Calculated properties

Crystal, Space group, System, Method, Remark, Result, experiment
AuSr2Sb, "I4/mmm, No. 139", -, HSE06 hybrid DFT, -, volume 30.8 Å³ per atom, -
RuZr2Ta2, "I4/mmm, No. 139", -, MACE-MPA-0 (machine-learned potential), -, volume 19.2 Å³ per atom, -
ZnPdY, "Cmcm, No. 63", -, PET-OMAD-S (machine-learned potential), without LO-TO splitting, highest zone-center phonon frequency 184 cm⁻¹, -
AlIn4N4Sb, "R3m, No. 160", -, r2SCAN meta-GGA, -, density of states within about 0.2 eV of the Fermi level 0.111 states/eV per atom, -
NbGaBa2O6, "Fm-3m, No. 225", -, DFT (PBEsol), -, Poisson's ratio (Hill average) 0.272; longitudinal speed of sound in a polycrystal 6.467 km/s; transverse speed of sound in a polycrystal 3.622 km/s; elastic Debye temperature 511.4 K, -
stishovite (SiO2), -, -, PET-OMAD-S (machine-learned potential), -, elastic constant C44 236.2 GPa; Poisson's ratio (Hill average) 0.208; longitudinal speed of sound in a polycrystal 11.43 km/s; transverse speed of sound in a polycrystal 6.936 km/s; elastic Debye temperature 1147 K, "C44 252 GPa (stishovite (rutile structure), 298 K), Poisson's ratio 0.204 (ultrasonic sound velocities), longitudinal speed of sound 11.7 km/s (stishovite, 298 K, isotropic average from elastic moduli), transverse speed of sound 7.16 km/s (stishovite, 300 K), Debye temperature 1217 K (stishovite, 298 K, from elastic constants, from room-temperature elastic moduli)"
AlMo3, "Immm, No. 71", -, optB88-vdW, -, volume 15.7 Å³ per atom, -
Ni2YB2, "C2/c, No. 15", -, DFT (PBEsol), -, resistivity at 300 K 42.6 μΩ cm, -
WLu6S12, "R-3, No. 148", -, DFT (PBEsol), -, elastic constant C44 27.20 GPa, -
W3TaCN3, "P3m1, No. 156", -, SevenNet-0 (machine-learned potential), -, formation energy -0.14 eV per atom, -
AlSc2N3, "I4/mmm, No. 139", +1.5% strain applied along the [001] axis, GW (G0W0 from r2SCAN), -, theoretical smallest direct gap 1.578 eV, -
B4PAsSb2, Amm2, +1.5% biaxial strain in the (010) plane, r2SCAN meta-GGA, -, "energy relative to the unstrained cell 6.614 meV/atom; mean in-plane stress, positive in tension 4.585 GPa", -
ordered PbSnS1.5Te0.5, "Cm, No. 8", -, vdW-DF2, -, volume 31.9 Å³ per atom, -
orthorhombic GeS, -, "[010], [100] shear strain component = +4.5%", DFT-LDA, doubtful: it relaxed to a cell whose proportions differ from the given one's by over 8%; without LO-TO splitting, highest zone-center phonon frequency 316 cm⁻¹, -
K3Ca2F7, I4/mmm, -, PET-MAD-S 1.6 (machine-learned potential), -, formation energy -3.58 eV per atom, -
MgAu2Sr2O2Se2, "I4/mmm, No. 139", -, MACE-MPA-0+D3(BJ) (machine-learned potential), -, volume 17.6 Å³ per atom, -
ordered Ba0.5Sr1.5MgAs0.5P1.5, "Cm, No. 8", -, DFT (PBEsol), -, volume 27.5 Å³ per atom, -
ordered PdIn0.5Ga0.5, "P4/mmm, No. 123", -, SevenNet-l3i5 (machine-learned potential), -, formation energy -0.55 eV per atom, -
HfSeH2, "R3m, No. 160", -, HSE12s, -, theoretical smallest direct gap 1.344 eV; hole mass (harmonic mean over directions) 0.628 m_e, -
TlKSeS, "Ima2, No. 46", -, PET-OMAD-S (machine-learned potential), -, bulk modulus 22 GPa, -
Ti3S3Se2Te, "R3, No. 146", +2.4% strain applied along the [0001] axis, rVV10, -, volume 22.6 Å³ per atom, -
PbSr4S5, "I4/m, No. 87", -, MACE-MPA-0 (machine-learned potential), -, shear modulus (Hill average) 30.20 GPa; Young's modulus (Hill average) 75.16 GPa; elastic constant C11 99.98 GPa; elastic constant C12 26.00 GPa; elastic constant C13 20.14 GPa; elastic constant C33 108.1 GPa, -
NbInO2, R-3m, -, vdW-DF-C09, -, formation energy -1.92 eV per atom, -
Rb2IBrF2, "Cmcm, No. 63", -, HSE06 hybrid DFT, -, volume 29.6 Å³ per atom, -
ordered Mg0.4Hg0.2Zn0.4Te, "R3m, No. 160", "[0001], [11-20] shear strain component = +2.25%", HSE06 hybrid DFT, without LO-TO splitting, highest zone-center phonon frequency 283 cm⁻¹, -
PbCdSeTe, "P3m1, No. 156", -, DFT-LDA, -, hole mass (harmonic mean over directions) 0.511 m_e, -
ZnNaCl3, "R-3, No. 148", -, DFT (PBEsol), -, bulk modulus 33 GPa, -
NbTaMoC3, "P-3m1, No. 164", -, r2SCAN+rVV10, -, formation energy -0.46 eV per atom, -
SnCu2Sb, "R3m, No. 160", -, MACE-MPA-0 (machine-learned potential), -, elastic constant C44 15.55 GPa; Poisson's ratio (Hill average) 0.403; longitudinal speed of sound in a polycrystal 3.283 km/s; transverse speed of sound in a polycrystal 1.326 km/s; elastic Debye temperature 162.9 K, -
CoMo2Ti3, "P4/mmm, No. 123", -, DFT (PBEsol), -, net magnetic moment 0.04 μB per atom, -
Al3CoAg2, "P4/mmm, No. 123", lattice fixed to that of Ir2CoAl3, HISS, without LO-TO splitting, highest zone-center phonon frequency 476 cm⁻¹, -
BiCu3Se4, "I-42m, No. 121", -, HSE06 hybrid DFT, -, volume 23.6 Å³ per atom, -